Simulation summary

We ran r²SCAN on hexagonal W2N3 (P63/mmc, hexagonal) and found that its net spin moment is 0.00 μ_B/atom.

We ran our DFT code (r²SCAN) on WS2:Nb ([Nb] = 10^20.38 cm⁻³, growth temperature 1100 °C, anion share 0.75) and found that its log10 of the hole concentration in cm⁻³ is 20.38, its acceptor energy level is 0.110 eV and its thermodynamic supersaturation is -0.334 eV.

When GaAs:Zn ([Zn] = 10^20.64 cm⁻³, growth temperature 1000 °C, anion share 0.7) is calculated with HSE (33% exact exchange) defect energies in mass action, the log10 of the hole concentration in cm⁻³ is 20.50, the log₁₀(compensating charge density/cm⁻³) is 19.73, the log10 of the solid solubility limit in atoms/cm³ is 20.35 and the thermodynamic supersaturation is 0.123 eV.

When the tetragonal SnPt4RhP(0 0 1) surface (P4/mmm, tetragonal) is calculated with r²SCAN, the surface energy γ is 1.42 J m-2.

We ran our DFT code (LDA) on the VN metal gate on 1.8 nm of HfO2 over 0.7 nm of SiO2 with 1 zirconium atom(s) in the capping plane and with 3 oxygen-plane and 4 contact-plane sites vacant and found that its threshold voltage is 0.0803 V, its log10(J_G) is -2.93 A/cm², its effective work function φ_eff is 4.28 eV and its interface separation work (W_sep) is 8.53 J m-2.

When monoclinic InSbO4 (P21/c, monoclinic) is calculated with r²SCAN+rVV10, the calculated bandgap is 1.72 eV.

We ran PBE on the (111) surface of NiBe3 (Pm-3m) (no spin) and found that its surface energy γ is 1.97 J m-2.

We ran r²SCAN on trirutile-type TiLi2F6 and found that its average volume per atom is 10.5 Å^3/atom. Experimentally, it has a volume of 10.64 Å³/atom (diffraction).

When monoclinic SbAsO4 (P21/m, monoclinic) is calculated with r²SCAN, the average volume per atom is 15.3 Å^3/atom. Experimentally, it has a volume of 14.65 Å³/atom (diffraction).

We ran the study of adsorption in HSE06 (starting from r²SCAN's structures) on the rhombohedral ZnPbF6(01-12) surface (R-3, rhombohedral) and found that its adsorption energy E_ads of CO calculated with the HSE06 hybrid functional is -0.26 eV.

We ran r²SCAN on orthorhombic Co2HfSiC (Cmcm, orthorhombic) and found that its calculated bandgap is 0.00 eV.

When rhombohedral GaPd3Ca2 (R-3m, rhombohedral) is calculated with r²SCAN, the calculated bandgap is 0.00 eV.

When the structure with chemical formula SiF2I2 is calculated with VASP (PBE-MBD), the magnitude of the lattice energy is 41.9 kJ/mol, the mole volume is 92.4 cm³/mol and the density ρ is 3.46 g/cm³.

When wurtzite CuI (P63mc, hexagonal) is calculated with HSE06, the calculated E_g (direct) is 2.71 eV and the calculated SOC-corrected band gap is 2.48 eV. When CuI (F-43m) is measured, the band gap is 2.94 eV (300 K, direct) and the band gap is 3.0 eV.

We ran r²SCAN ΔSCF with a full core hole on the Si–Si dimer with H3CO– on the left atom and –Cl on the right under +1% applied strain and found that its Si 2p chemical shift for the left atom is 0.68 eV and its Si 2p core-level shift of the right atom is 0.77 eV.

When orthorhombic Hg2CaF6 (Immm, orthorhombic) is calculated with r²SCAN+rVV10, the net spin moment is 0.00 μ_B/atom.

When Heusler SnPd2Y is calculated with r²SCAN, the average volume per atom is 19.2 Å^3/atom. Measurements on SnPd2Y (Fm-3m) find a volume of 18.81 Å³/atom (diffraction).

When trigonal Hf5Ga2N6 (P-3m1, trigonal) is calculated with r²SCAN, the calculated bandgap is 0.00 eV.

When cubic InAgLa2 (Fm-3m, cubic) is calculated with PBE, the net spin moment is 0.09 μ_B/atom.

When orthorhombic Zn2NF (Pna21, orthorhombic) is calculated with an optimally tuned hybrid (PBE-based), the optimally tuned α_SR is 23.7 % and the quadratic spread of the Wannier function used to tune the functional is 3.51 Å².

When TaC/HfO2 (2.75 nm)/SiO2 (0.5 nm) gate stack with 3 N in the oxygen plane and 1 Nb plus 3 Ru in the contact plane is calculated with drift-diffusion with the PBEsol/HSE06 barrier, the threshold voltage is 0.393 V and the Q_ch/q is 4.49 10¹²/cm².

When Ag3Pt/Re(0001) under +0.5% strain at 400 °C is calculated with our DFT code (PBE), the d-band center is -4.12 eV, the minimum exchange energy with the second layer is 0.84 eV, the ΔE_ads(CO) is -1.66 eV, the M–CO stretching frequency of atop CO is 462 cm⁻¹ and the C–O stretching wavenumber of CO adsorbed at a top site is 2024 cm⁻¹.

When trigonal Sn2EuSb2 (P-3m1, trigonal) is calculated with r²SCAN+rVV10, the density ρ is 6.33 g/cm³, the decomposition energy ΔE_d (compound minus competing phases) is 83 meV/atom, the E_coh is 3.43 eV/atom and the N(E_F) is 0.10 per eV per atom.

When tetragonal RuSc2 (I4/mcm, tetragonal) is calculated with PBE, the density ρ is 5.29 g/cm³, the E_coh is 5.43 eV/atom and the N(E_F) is 0.66 per eV per atom.

When hexagonal NiW9C8 (P-6m2, hexagonal) is calculated with r²SCAN, the E_f is -0.12 eV/atom.

We ran r²SCAN on monoclinic ScLuLa2O6 (C2/m, monoclinic) and found that its bulk modulus B is 155 GPa.

We ran HSE06+D3 on monoclinic AlGaS3 (Cc, monoclinic) and found that its calculated E_g (direct) is 3.54 eV, its density ρ is 3.09 g/cm³ and its decomposition energy ΔE_d (compound minus competing phases) is 37 meV/atom.

When the (10-12) surface of Hf4CS (P63/mmc) is calculated with r²SCAN, the surface energy γ is 2.12 J m-2.

When PbNbSe2 (P-6m2) is calculated with r²SCAN+rVV10, the density ρ is 7.85 g/cm³, the decomposition energy ΔE_d (compound minus competing phases) is -17 meV/atom, the E_coh is 4.66 eV/atom and the N(E_F) is 0.45 per eV per atom.

We ran HSE06 on tetragonal BiOI and found that its calculated E_g (direct) is 2.64 eV. As measured, it has a smallest direct gap of 1.94 eV (298 K, optical absorption).

When the tetragonal Ni2MgPr2(2 0 1) surface (P4/mbm, tetragonal) is calculated with PET-MAD, on structures that it relaxed and DFT didn't (remark: on (201), next to Mg, Ni and Pr), the dissociative adsorption energy of N2 with fragments on neighboring sites, relaxed and evaluated with a machine-learned potential is -3.49 eV.

When CaBeO2 (P3121) is calculated with r²SCAN+rVV10, the density ρ is 3.24 g/cm³, the decomposition energy ΔE_d (compound minus competing phases) is 36 meV/atom and the E_coh is 6.07 eV/atom.